Simulation summary

β-Zn3(PO4)2 in P21/c
functional: HSEsol
computed lowest direct bandgap: 5.35 eV
volumetric mass density: 4.44 g/cc
energy above the convex hull of competing phases: 21 meV/atom
observed: Zn3(PO4)2 (monoclinic, C2/c): density 3.83 g/cm³

orthorhombic Rb2O2 in Immm, #71
functional: HSE06 hybrid DFT
computed lowest direct bandgap: 3.48 eV
computed E_gap with SO coupling: 3.40 eV

rhombohedral ordered ScGa0.5Al0.5S3 in R3m, #160
functional: HSE06+D3
computed lowest direct bandgap: 2.56 eV
computed E_gap with SO coupling: 2.52 eV
volumetric mass density: 3.09 g/cc
energy above the convex hull of competing phases: 40 meV/atom

tetragonal Sr2YGa2S6F in P-421m, #113
functional: HSE06 hybrid DFT
computed lowest direct bandgap: 3.84 eV

CsWS3 in Immm
functional: HSE06 hybrid DFT
computed lowest direct bandgap: 2.49 eV

monoclinic Tl4HfS4 in P21/c, #14
functional: HSE06 hybrid DFT
computed lowest direct bandgap: 2.88 eV

cubic NiGe2F6 in Pa-3, #205
functional: r2SCANh
computed lowest direct bandgap: 4.89 eV
volumetric mass density: 3.62 g/cc
energy above the convex hull of competing phases: 42 meV/atom

beta-PbO2 in P42/mnm
functional: HSE06 hybrid DFT
computed lowest direct bandgap: 0.39 eV
volumetric mass density: 9.55 g/cc
energy above the convex hull of competing phases: 6 meV/atom
observed: density 9.56 g/cm³ (plattnerite, rutile type)

orthorhombic Ga2TiO5 in Cmcm, #63
functional: r2SCANh
computed lowest direct bandgap: 4.44 eV
volumetric mass density: 5.05 g/cc
energy above the convex hull of competing phases: 43 meV/atom

InGaTeO6 in P42nm
functional: HSE06 hybrid DFT
computed lowest direct bandgap: 2.72 eV
computed E_gap with SO coupling: 2.72 eV

orthorhombic TiO2 in Pbcn, #60
functional: HSE06 hybrid DFT
computed lowest direct bandgap: 3.70 eV
observed: TiO2 (anatase, I41/amd): smallest direct gap 3.5 eV

LiAl(PO4)F in P-1
functional: r2SCAN meta-GGA
computed lowest direct bandgap: 7.02 eV

Au2MoO4 in I41/amd
functional: HSE06 hybrid DFT
computed lowest direct bandgap: 3.83 eV
computed E_gap with SO coupling: 3.25 eV
volumetric mass density: 5.63 g/cc
energy above the convex hull of competing phases: 81 meV/atom

rhombohedral La2AlRhO6 in R-3, #148
functional: HSE06 hybrid DFT
computed lowest direct bandgap: 3.51 eV

tetragonal MgSnN2 in I41/amd, #141
functional: HSE06 hybrid DFT
computed lowest direct bandgap: 3.15 eV
computed E_gap with SO coupling: 2.89 eV
observed: MgSnN2 (alloy, Fm-3m): band gap 2.3 eV

rhombohedral Ba7Nb2O12 in R32, #155
functional: HSE06 hybrid DFT
computed lowest direct bandgap: 4.59 eV